DFT results

According to DFT-HSE06, Ba₂Pt₃CuSn₄ (#115) has a calculated energy gap of 0.00 eV.
At the LAK level, CoPdNi₂Si₄ (#6) ((001) in-plane biaxial strain of +1.5%) shows a calculated energy gap of 0.00 eV.
At the HSE03 level, Be₂Zn₂S₃Se (#156) shows a calculated energy gap of 3.14 eV.
At the GW (G₀W₀@PBEsol) level, RuSi (#225) shows a calculated energy gap of 0.00 eV. Experimentally, RuSi (P213) has a band gap of 0.31 eV (activated resistivity).